Calculations on KGaC2O6 (R-3) (on the lattice of KAlC2O6) with HSE12s yield a calculated energy band gap of 6.49 eV. Calculations on KAgTe (P-6m2) with hybrid DFT (HSE06) yield a mean atomic volume of 33.1 Å3/atom. With vdW-DF-cx, we obtain for TiV2Ir (F-43m) a mean atomic volume of 13.7 Å3/atom. Calculations on Sc6In4AlGa (I4/mmm) with DFT (PBEsol) yield a mean atomic volume of 20.5 Å3/atom. Calculations on ordered Hg0.375Zn0.625S0.875Se0.125 (P3m1, #156) with PET-MAD-S 1.6 (machine-learned potential) yield a modulus of rigidity (Hill average) of 22.78 GPa, a Young's modulus (Voigt–Reuss–Hill average) of 61.12 GPa, a stiffness matrix element C11 of 92.24 GPa, a stiffness matrix element C12 of 48.96 GPa, a stiffness matrix element C13 of 43.49 GPa and a stiffness matrix element C33 of 125.7 GPa. Calculations on LaN6W2Y (Amm2, #38) with DFT (r2SCAN) yield a static dielectric constant ε_0 of 19.8. Calculations on Co2MgMn (P4/mmm, #123) ((001)-plane biaxial strain: -1.5%) with r2SCAN+rVV10 yield a mean atomic volume of 12.2 Å3/atom. With DFT (r2SCAN), we obtain for P3PbSbSn2Zn (P1, #1) (remark: without LO-TO splitting) a highest optical phonon frequency at Γ of 334 1/cm. With DFT (PBEsol), we obtain for Mg4SSeTe2 (Cm) (remark: without LO-TO splitting) a highest optical phonon frequency at Γ of 334 1/cm. With DFT (r2SCAN), we obtain for Al3Pt2 (P-3m1, #164) an enthalpy of formation of -1.09 eV/atom. Measurements on it find a formation enthalpy of -475 kJ/mol (quoted from the de Boer and Pretorius compilations). Calculations on CaLaNiCu (Amm2) (-4.5% uniaxial strain along [001]) with DFT (r2SCAN) yield a cell length a of 4.208 angstrom, a lattice parameter b of 4.065 angstrom, a cell parameter along the c axis of 10.70 angstrom, a crystallographic density D_x of 5.468 g/cc, a nearest-neighbor distance averaged over all atoms of 2.751 angstrom and a distance from nickel to the closest atom in its first coordination shell of 2.519 angstrom. With WC, we obtain for HfN6Nb2V3 (P312, #149) (remark: doubtful) a DOS within ~0.4 eV of E_F of 0.415 states/eV per atom, a spin polarization near the Fermi level of -4.48 % and a largest atomic spin magnetic moment of 0.785 μB. With DFT (r2SCAN), we obtain for NaTe (C2/m) a mean atomic volume of 30.8 Å3/atom. Calculations on Br4GaI2MgTl (C2, #5) with DFT (r2SCAN) yield a crystallographic density D_x of 4.646 g/cc, a nearest-neighbor distance averaged over all atoms of 2.706 angstrom, a cell length a of 7.038 angstrom, a lattice parameter b of 11.89 angstrom, a cell parameter along the c axis of 7.462 angstrom and a conventional unit cell angle β of 93.91 deg. Calculations on ordered PtSe1.2Te0.8 (P3m1, #156) with HSE06+D3(BJ) yield a minimum optical phonon frequency ω_min at the Γ point (imaginary modes negative) of 29.89 1/cm. With DFT (PBEsol), we obtain for AgInSn (Amm2, #38) a Poisson's ratio from the Hill-averaged bulk and shear moduli of 0.376, a longitudinal sound speed in the polycrystalline material of 3.199 km/s, a transverse sound velocity v_t of the polycrystalline aggregate of 1.425 km/s and a Debye temperature (elastic) of 169.7 K. With PET-MAD-S 1.6 (machine-learned potential), we obtain for GaW2 (Fmmm, #69) a maximum zone-centre phonon frequency ω_max of the modelled cell of 224.2 1/cm. With DFT (r2SCAN), we obtain for CsHgInBr6 (P312) an average electron effective mass of 0.57 mₑ. Calculations on stannite-type silver zinc tin sulfide with WC yield a minimum optical phonon frequency ω_min at the Γ point (imaginary modes negative) of 32.70 1/cm. Calculations on MgHfCuZn (F-43m) with WC yield an enthalpy of formation of -0.17 eV/atom. With r2SCAN+D3(BJ), we obtain for CO2 (Cc) (remark: doubtful: it includes the strain energy of another functional's geometry) an enthalpy of formation of -0.91 eV/atom. With DFT (PBEsol), we obtain for AgClCs2 (Cmcm, #63) a mean atomic volume of 42.4 Å3/atom. With vdW-DF-C09, we obtain for ordered InTe0.5Se0.25S0.25 (R3m, #160) an enthalpy of formation of -0.40 eV/atom. With r2SCAN-L, we obtain for CdZnO2 (P-4m2) a mean atomic volume of 14.1 Å3/atom.